Simulation summary

GeSiO4 (#65), strained +1.12% in shear between [001] and [100] | rigid-ion Morse (force field) (remark: without LO-TO splitting) | highest zone-center phonon: 1003 cm⁻¹
S (#152) | r2SCAN+D3(BJ) (remark: without LO-TO splitting) | highest zone-center phonon: 487 cm⁻¹; vs measured: S (orthorhombic (rhombic), Fddd): highest zone-centre phonon 473 cm⁻¹ (polycrystal, 300 K, Raman-active Ag internal mode, Raman scattering)
InBi (#59), under biaxial strain of -3% in the (001) plane | PBEsol (remark: without LO-TO splitting) | highest zone-center phonon: 119 cm⁻¹
Li2IrCd (#216) | PBEsol (remark: without LO-TO splitting) | highest zone-center phonon: 385 cm⁻¹
B2 PtMn (Pm-3m), at 10 GPa | PBE (remark: without LO-TO splitting) | highest zone-center phonon: 218 cm⁻¹
CdHgTe2 (Pmn21) | MACE-MPA-0+D3(BJ) (machine-learned potential) (remark: without LO-TO splitting) | highest zone-center phonon: 145 cm⁻¹
GaAl2PAs2 (#119), under biaxial strain of +3% in the (001) plane | PBE+D3 (remark: without LO-TO splitting) | highest zone-center phonon: 395 cm⁻¹
Pd3Cu3Sn2 (#166) | MACE-MPA-0 (machine-learned potential) (remark: without LO-TO splitting) | highest zone-center phonon: 174 cm⁻¹
SrMgSe2 (#166), under biaxial strain of +0.75% in the (0001) plane | PBEsol+D3 (remark: without LO-TO splitting) | highest zone-center phonon: 259 cm⁻¹
Al4C2Ge (#160) | PET-MAD-S 1.6 (machine-learned potential) (remark: without LO-TO splitting) | highest zone-center phonon: 831 cm⁻¹
1T-SnSe2 (P-3m1), +1.5% uniaxial strain along [11-20] | PBE+D3(BJ) (remark: without LO-TO splitting) | highest zone-center phonon: 237 cm⁻¹
Cd4S2SeTe (#6) | PET-OMAD-S (machine-learned potential) (remark: without LO-TO splitting) | highest zone-center phonon: 267 cm⁻¹
hcp Ir (#194), at 5 GPa | r2SCAN (remark: without LO-TO splitting) | highest zone-center phonon: 207 cm⁻¹
WMoS4 (Pm), -0.5% biaxial strain in the (001) plane | PBE+D3(BJ) (remark: without LO-TO splitting) | highest zone-center phonon: 454 cm⁻¹
1T-TiTe2 (#164) | PBE+D3(BJ) (remark: without LO-TO splitting) | highest zone-center phonon: 282 cm⁻¹
Mg3WO6 (#148) | PET-MAD-S 1.6+D3(BJ) (machine-learned potential) (remark: without LO-TO splitting) | highest zone-center phonon: 867 cm⁻¹
ScN (#225), keeping the InN lattice | PBE (remark: without LO-TO splitting) | highest zone-center phonon: 145 cm⁻¹; vs measured: ScN (Fm-3m): highest zone-centre phonon 340.7 cm⁻¹ (film, spectroscopic ellipsometry)
TaMoC2 (P4/mmm), on the lattice of TaNbC2 | PET-OMat-S (machine-learned potential) (remark: without LO-TO splitting) | highest zone-center phonon: 501 cm⁻¹
SnGeSiO6 (#3) | MACE-MPA-0 (machine-learned potential) (remark: without LO-TO splitting) | highest zone-center phonon: 1029 cm⁻¹
Mn6IrPd (#187) | MACE-MPA-0 (machine-learned potential) (remark: without LO-TO splitting) | highest zone-center phonon: 218 cm⁻¹
GaAlPSb (#160), under biaxial strain of +1% in the (0001) plane | PBE (remark: without LO-TO splitting) | highest zone-center phonon: 350 cm⁻¹
YPtBi (#216), uniaxially strained by +0.8% along [001] | PW91 (remark: without LO-TO splitting) | highest zone-center phonon: 154 cm⁻¹
Mo4S3Se3Te2 (#156) | PET-OMat-S+D3(BJ) (machine-learned potential) (remark: without LO-TO splitting) | highest zone-center phonon: 443 cm⁻¹
Ge7Si (#38), strained +6.75% in shear between [001] and [100] | GFN1-xTB (tight binding) (remark: without LO-TO splitting) | highest zone-center phonon: 326 cm⁻¹